DFT results

With GGA-PBEsol, we obtain for Cu-site Zn (ZnCu) (next to 4 Co, 4 Cu and 4 Fe) in Fe2Co3Cu3 [P4mm, no. 99] (dopant: Zn, 16.7%) a cell parameter a of 3.589 Å, a unit-cell edge length c of 6.872 Å, a doped-site bond distance d_avg, averaged over the 12 nearest neighbours of 2.515 Å and an atomic volume change ΔΩ/Ω_0 of 0.794 %. With r²SCAN, we obtain for ZrTiH2 [Pmmm, no. 47] a density of states within about 0.4 eV of the Fermi energy of 0.543 states/eV per atom. With EAM (force field), we obtain for Co2PtNi4 [C2/m, no. 12] an atomic volume of 11.6 A^3/atom. With GFN1-xTB (tight binding), we obtain for Sn-site Bi (BiSn) in SnGe5Si2 [P3m1, no. 156] (sublattice concentration 1/4) a density of states within about 0.4 eV of the Fermi energy of 0.135 states/eV per atom. Calculations on the (100) surface of PdAg2 [C2/m] (8.5 Å film) with MACE-MPA-0 (machine-learned potential) yield a surface energy σ of 1.15 J/m². Calculations on MgCd2ZnO4 [Pmmm, no. 47] with GGA-PBE (remark: doubtful: it includes the strain energy of another functional's geometry) yield a formation energy of -1.36 eV per atom. When Al0.5Ga1.5O3 (alloy, monoclinic beta, C2/m) is measured, the band gap is 5.15 eV (film, XPS energy loss onset). Calculations on Ga3AlO6 [R3, no. 146] with r²SCAN+D4 yield a calculated widest gap in the density of states around E_F of 4.214 eV and a calculated ε(lowest unoccupied) − ε(highest occupied) of 4.214 eV. With DFT-LDA, we obtain for the WMo2 (001) surface [Cmcm, no. 63] (t_film = 4.4 Å) (remark: doubtful: it includes the strain energy of another functional's geometry) a surface energy σ of 3.38 J/m². With GGA-PBE, we obtain for the CoFe (11-20) surface [R-3m, no. 166] (t_film = 6.3 Å) a ⟨d_NN⟩ of 2.429 Å, a distance between the top and bottom atomic planes of the slab of 5.035 Å and a minimum interatomic distance of 2.363 Å. Calculations on In4Te2SeS [Pm] with MACE-MPA-0+D3(BJ) (machine-learned potential) yield a compression modulus of 22 GPa. With GGA-PBE, we obtain for Pd substituting for Ru (next to 8 Al and 2 Co) in Ru2CoCuAl8 [P4/mmm] (1 in 8) a substitution energy of 0.37 eV. With PW91, we obtain for Cd3HgSe2S2 [Pm] (remark: doubtful: it includes the strain energy of another functional's geometry) a formation energy referenced to the Pm phases of Cd3HgSe4 and Cd3HgS4 of 3.902 meV atom⁻¹.